formula & symmetry & system & method & remark & result & lab value \\
\hline
Rb$_{4}$Sn$_{3}$GeSb$_{2}$Bi$_{2}$ & No. 8 & - & DFT-PBEsol & - & theoretical density 5.258 g/cm³; average nearest-neighbor distance ⟨d$_{NN}$⟩ 3.133 Å; unit-cell parameter a 27.98 Å; length of lattice vector b 4.417 Å; c-axis length 7.606 Å; lattice parameter β (conventional cell) 105.7 deg & - \\
Fr$_{6}$H$_{2}$BrCl$_{3}$ & No. 8 & - & DFT (r2SCAN) & - & theoretical density 4.887 g/cm³; average nearest-neighbor distance ⟨d$_{NN}$⟩ 3.454 Å; unit-cell parameter a 25.94 Å; length of lattice vector b 4.944 Å; c-axis length 8.567 Å; lattice parameter β (conventional cell) 109.3 deg & - \\
W$_{2}$Ru$_{3}$Al$_{3}$ & No. 187 & - & DFT (r2SCAN) & - & theoretical density 10.82 g/cm³; average nearest-neighbor distance ⟨d$_{NN}$⟩ 2.662 Å; unit-cell parameter a 5.601 Å; c-axis length 4.246 Å; Al-site bond length averaged over the 12 nearest neighbours 2.738 Å & - \\
IrRh3P4S4 & R3 & - & hybrid DFT (HSE06) & - & theoretical density 7.005 g/cm³; average nearest-neighbor distance ⟨d$_{NN}$⟩ 2.211 Å; unit-cell parameter a 7.963 Å; c-axis length 9.752 Å; mean nearest-neighbour (NN) distance of iridium for a coordination number of 6 2.362 Å; mean nearest-neighbour (NN) distance of rhodium for a coordination number of 6 2.365 Å & - \\
CsNaCdTe$_{2}$ & No. 119 & - & DFT (r2SCAN) & - & theoretical density 4.721 g/cm³; average nearest-neighbor distance ⟨d$_{NN}$⟩ 3.186 Å; unit-cell parameter a 4.816 Å; c-axis length 15.88 Å; Te-site bond length averaged over the 4 nearest neighbours 2.964 Å & - \\
TaNb$_{3}$Pt & No. 8 & - & DFT (r2SCAN) & - & theoretical density 12.51 g/cm³; average nearest-neighbor distance ⟨d$_{NN}$⟩ 2.803 Å; unit-cell parameter a 10.11 Å; length of lattice vector b 3.397 Å; c-axis length 7.125 Å; lattice parameter β (conventional cell) 134.7 deg & - \\
Al2ZnSnN4 & Pm & - & DFT-PBEsol & - & theoretical density 5.127 g/cm³; average nearest-neighbor distance ⟨d$_{NN}$⟩ 1.922 Å; unit-cell parameter a 5.276 Å; length of lattice vector b 3.237 Å; c-axis length 5.577 Å; lattice parameter β (conventional cell) 90.00 deg & - \\
Zn5SSe4 & R3m & - & hybrid DFT (HSE06) & - & theoretical density 4.980 g/cm³; average nearest-neighbor distance ⟨d$_{NN}$⟩ 2.429 Å; unit-cell parameter a 3.992 Å; c-axis length 48.91 Å; Zn-site bond length averaged over the 4 nearest neighbours 2.445 Å & - \\
SnAu$_{2}$InSb$_{2}$ & No. 115 & - & DFT (r2SCAN) & - & theoretical density 9.372 g/cm³; average nearest-neighbor distance ⟨d$_{NN}$⟩ 2.921 Å; unit-cell parameter a 4.770 Å; c-axis length 6.783 Å; Sn-site bond length averaged over the 4 nearest neighbours 2.943 Å & - \\
Pt & Fm-3m & +1% uniaxial strain along [001] & DFT (r2SCAN) & - & theoretical density 21.15 g/cm³; average nearest-neighbor distance ⟨d$_{NN}$⟩ 2.774 Å; shortest Pt–neighbor distance in the first coordination shell 2.774 Å; largest Pt–ligand distance in the first coordination shell 2.794 Å; mean ε$_{trans}$ -0.405 % & unstrained Pt (native platinum, Fm-3m): density 21.45 g/cm³ \\
AgPt$_{2}$Zn$_{2}$Ga$_{2}$ & No. 166 & - & DFT (r2SCAN) & - & theoretical density 11.48 g/cm³; average nearest-neighbor distance ⟨d$_{NN}$⟩ 2.556 Å; unit-cell parameter a 4.320 Å; c-axis length 20.63 Å; Ag-site bond length averaged over the 14 nearest neighbours 2.860 Å & - \\
Ga2SeSTe & Cc & - & DFT (r2SCAN) & - & theoretical density 4.554 g/cm³; average nearest-neighbor distance ⟨d$_{NN}$⟩ 2.387 Å; unit-cell parameter a 10.26 Å; length of lattice vector b 10.21 Å; c-axis length 7.216 Å; lattice parameter β (conventional cell) 133.2 deg & - \\
WVO$_{4}$ & No. 44 & - & DFT-PBEsol & - & theoretical density 4.811 g/cm³; average nearest-neighbor distance ⟨d$_{NN}$⟩ 1.861 Å; unit-cell parameter a 3.898 Å; length of lattice vector b 5.851 Å; c-axis length 9.043 Å; V-site bond length averaged over the 5 nearest neighbours 1.923 Å & - \\
Mn$_{2}$NiSn & No. 216 & - & DFT (r2SCAN) & not the ground state & theoretical density 7.828 g/cm³; average nearest-neighbor distance ⟨d$_{NN}$⟩ 2.705 Å; unit-cell parameter a 6.247 Å; Ni-site bond length averaged over the 8 nearest neighbours 2.705 Å & a = 6.1 Å \\
Ni$_{4}$PtAl$_{5}$ & No. 123 & - & DFT (r2SCAN) & - & theoretical density 7.637 g/cm³; average nearest-neighbor distance ⟨d$_{NN}$⟩ 2.501 Å; unit-cell parameter a 2.897 Å; c-axis length 14.63 Å; Ni-site bond length averaged over the 8 nearest neighbours 2.487 Å & - \\
CsRbCu$_{4}$V$_{2}$S$_{8}$ & No. 6 & - & hybrid DFT (HSE06) & - & theoretical density 3.523 g/cm³; average nearest-neighbor distance ⟨d$_{NN}$⟩ 2.363 Å; unit-cell parameter a 5.456 Å; length of lattice vector b 7.582 Å; c-axis length 9.821 Å; lattice parameter β (conventional cell) 105.5 deg & - \\
In$_{2}$Al$_{2}$AsBi$_{3}$ & No. 115 & - & DFT (r2SCAN) & - & theoretical density 6.296 g/cm³; average nearest-neighbor distance ⟨d$_{NN}$⟩ 2.732 Å; unit-cell parameter a 4.504 Å; c-axis length 12.81 Å; Bi-site bond length averaged over the 4 nearest neighbours 2.830 Å & - \\
Pt$_{4}$AuCu & No. 123 & - & DFT (r2SCAN) & - & theoretical density 19.18 g/cm³; average nearest-neighbor distance ⟨d$_{NN}$⟩ 2.703 Å; unit-cell parameter a 2.772 Å; c-axis length 11.73 Å; Pt-site bond length averaged over the 12 nearest neighbours 2.775 Å & - \\
Rb2NaLi3H6 & C2 & - & DFT (r2SCAN) & - & theoretical density 2.110 g/cm³; average nearest-neighbor distance ⟨d$_{NN}$⟩ 2.149 Å; unit-cell parameter a 5.757 Å; length of lattice vector b 10.49 Å; c-axis length 5.758 Å; lattice parameter β (conventional cell) 92.31 deg & - \\
LaAg$_{3}$Al & No. 8 & - & DFT-PBEsol & - & theoretical density 7.848 g/cm³; average nearest-neighbor distance ⟨d$_{NN}$⟩ 2.687 Å; unit-cell parameter a 7.708 Å; length of lattice vector b 6.503 Å; c-axis length 5.060 Å; lattice parameter β (conventional cell) 125.3 deg & - \\
VReS3Se & P3m1 & - & r2SCAN+D3(BJ) & - & theoretical density 6.548 g/cm³; average nearest-neighbor distance ⟨d$_{NN}$⟩ 2.381 Å; unit-cell parameter a 3.196 Å; c-axis length 11.82 Å; V-site bond length averaged over the 6 nearest neighbours 2.345 Å & - \\
LaV$_{2}$Si$_{2}$C & No. 123 & - & DFT (r2SCAN) & - & theoretical density 5.535 g/cm³; average nearest-neighbor distance ⟨d$_{NN}$⟩ 2.329 Å; unit-cell parameter a 4.074 Å; c-axis length 5.584 Å; V-site bond length averaged over the 2 nearest neighbours 2.037 Å & - \\
Be2Zn3Se4Te & R3m & - & DFT (r2SCAN) & - & theoretical density 5.049 g/cm³; average nearest-neighbor distance ⟨d$_{NN}$⟩ 2.376 Å; unit-cell parameter a 3.938 Å; c-axis length 48.31 Å; Be-site bond length averaged over the 4 nearest neighbours 2.381 Å & - \\
CsKFeGeTe$_{4}$ & No. 23 & - & DFT (r2SCAN) & - & theoretical density 4.705 g/cm³; average nearest-neighbor distance ⟨d$_{NN}$⟩ 2.881 Å; unit-cell parameter a 7.203 Å; length of lattice vector b 8.866 Å; c-axis length 8.962 Å; mean nearest-neighbour (NN) distance of potassium for a coordination number of 10 3.781 Å & - \\